Simulation summary

compound & space group & case & lab value & theory & remark & ω_max(Γ) [cm⁻¹] \\
\hline
WAg2Cu & No. 47 & - & - & PET-MAD-S 1.6 (machine-learned potential) & without LO-TO splitting & 198 \\
Ba4SrAu2S7O & No. 8 & - & - & r²SCAN & without LO-TO splitting & 474 \\
Sc2BiSbO8 & No. 71 & - & - & MACE-MPA-0 (machine-learned potential) & without LO-TO splitting & 673 \\
GaAlBiSb & No. 9 & +1.5% shear, axes [001] and [010] & - & PET-OMat-S (machine-learned potential) & without LO-TO splitting & 295 \\
Hg3Zn5S5Se3 & P3m1 & - & - & PET-MAD-S 1.6 (machine-learned potential) & without LO-TO splitting & 321 \\
Sr3Sc2O6 & No. 139 & - & - & GGA-PBEsol & without LO-TO splitting & 675 \\
CdInBiTe & No. 160 & - & - & PET-OMat-S (machine-learned potential) & without LO-TO splitting & 140 \\
Ga3BN2As2 & No. 8 & - & - & PET-MAD-S 1.6 (machine-learned potential) & without LO-TO splitting & 777 \\
WMo2 & No. 2 & +1.5% biaxial strain parallel to (010) & - & GGA-PBEsol & without LO-TO splitting & 259 \\
CuAgB2S4 & No. 82 & -1.2% biaxial strain parallel to (100) & - & r²SCAN & without LO-TO splitting & 660 \\
Mg3ZnSTe3 & No. 160 & in the unit cell of Cd3ZnSTe3 & - & r²SCAN & without LO-TO splitting & 342 \\
gamma-TeO2 & P212121 & +4.5% shear strain between [010] and [001] & unstrained TeO2 (alpha-TeO2 tetragonal, P41212): highest zone-centre phonon = 784 cm⁻¹ (single crystal, polarized Raman) & r²SCAN & without LO-TO splitting & 813 \\
Ga2NSb & No. 26 & at a pressure of 6 GPa & - & GGA-PBEsol & without LO-TO splitting & 600 \\
Y6Hg2AlIn3 & No. 107 & - & - & GGA-PBEsol & without LO-TO splitting & 229 \\
GeSi3 & I-42d & - & Si0.75Ge0.25 (diamond-type random alloy, Fd-3m): highest zone-centre phonon = 502 cm⁻¹ (film, 300 K, Raman scattering) & GGA-PBEsol & without LO-TO splitting & 493 \\
NbMoPd & No. 129 & - & - & r²SCAN & without LO-TO splitting & 266 \\